First-principles data

Task: estimate the HSE06@PBE result for a 2D sheet of Al6Te3SeS2 (remark: doubtful).
Answer: electron affinity 3.49 eV

Q: What does MACE-MPA-0 (machine-learned potential) give for ThCu2 in P6/mmm?
A: The shear modulus (Hill average) is 31.59 GPa, the Young's modulus (Hill average) is 85.84 GPa, the elastic constant C11 is 149.6 GPa, the elastic constant C12 is 84.72 GPa, the elastic constant C13 is 78.58 GPa and the elastic constant C33 is 131.7 GPa.

Task: estimate the DFT (PBEsol) result for CuInF4 in C2/m, No. 12.
Answer: lattice constant a 6.908 Å, lattice constant c 3.350 Å, density 5.006 g/cm³, mean distance to the nearest neighbour 2.043 Å, β of the conventional cell 95.27 ° and shortest distance from In to its first shell of neighbours 2.081 Å

Task: estimate the DFT (PBEsol) result for PdNi3SiGe3 in Pm, No. 6.
Answer: density of states within about 0.2 eV of the Fermi level 0.306 states/eV per atom

Q: What does DFT (PBEsol) give for ordered Cd0.75Zn0.25Se in P3m1, No. 156?
A: The volume is 26.8 Å³/atom.

Task: estimate the r²SCAN+D3(BJ) result for PbCdTe2 in R3m.
Answer: computed band gap 0.84 eV

Task: estimate the GFN1-xTB (tight binding) result for ZrTi3O8 in P2.
Answer: hole mass (harmonic mean over directions) 1.361 m_e

Measurements on unstrained LiNbO3 (R3c) find a smallest direct gap of 3.9 eV (single crystal, 298 K, direct transition).
Task: estimate the HSE06@PBE result for ilmenite-type LiNbO3 in R-3 (-2.25% biaxial strain in the (0001) plane, other dimensions held).
Answer: computed smallest direct gap 5.881 eV

Task: estimate the HSEsol result for CsCd4As3 in P4/mmm.
Answer: computed smallest direct gap 0.747 eV

Task: estimate the DFT-LDA result for V2PtNiSi2 in R3m, No. 160 (remark: doubtful: it includes the strain energy of another functional's geometry).
Answer: formation energy -0.39 eV/atom

Experiment gives unstrained BN (hexagonal, P63/mmc) a band gap of 5.8 eV (direct).
Task: estimate the GLLB-SC result for h-boron nitride (under +2.25% shear between [1-100] and [11-20]).
Answer: computed band gap 6.33 eV

As measured, PbS (Fm-3m) has a bulk modulus of 59.33 GPa (rock salt, single crystal, from stiffness constants).
Q: What does DFT (PBE) give for galena (PbS) in Fm-3m?
A: The bulk modulus is 53 GPa.

Q: What does SCAN give for RbBiSe2 in R-3m?
A: The electron effective mass is 0.19 m_e.

Q: What does SCAN give for TiWCo4 in F-43m, No. 216?
A: The magnetic moment is 1.07 μB/atom.

Q: What does DFT-LDA give for silicon carbide in P63/mmc, No. 194 (remark: doubtful: it includes the strain energy of another functional's geometry)?
A: The energy relative to the P3m1 structure is 789.0 meV/atom.

Task: estimate the AM05 result for InGaO3 in R3c, No. 161 (-3% biaxial strain parallel to (0001)) (remark: doubtful).
Answer: hole mass (harmonic mean over directions) 1.322 m_e

Q: What does vdW-DF-C09 give for B3Al3N4P2 in Cm, No. 8?
A: The formation energy is -0.86 eV/atom.

Experimentally, CdTe (F-43m) has a volume of 34.01 Å³/atom (diffraction).
Task: estimate the DFT (r2SCAN) result for cinnabar-type cadmium telluride in P3221, No. 154.
Answer: volume 31.4 Å³/atom

Q: What does DFT (PBEsol) give for NiAg in R-3m, No. 166 (remark: doubtful)?
A: The density of states within about 0.2 eV of the Fermi level is 0.997 states/eV per atom and the spin polarisation near the Fermi level is -38.19 %.

Task: estimate the PBE+U result for TaSbO5 in P2/m.
Answer: computed smallest direct gap 1.226 eV

Task: estimate the DFT (PBEsol) result for HfSi5N8 in F-43m.
Answer: static dielectric constant 14.7

Task: estimate the DFT (PBE) result for RhCo in R-3m, No. 166.
Answer: volume 12.8 Å³/atom

Q: What does PET-OMat-S (machine-learned potential) give for HfMoTi2O8 in Cmm2, No. 35 (remark: without LO-TO splitting)?
A: The highest zone-center phonon is 772 cm-1.

Task: estimate the MACE-MPA-0 (machine-learned potential) result for SrMn3V4O12 in Im-3, No. 204.
Answer: volume 10.9 Å³/atom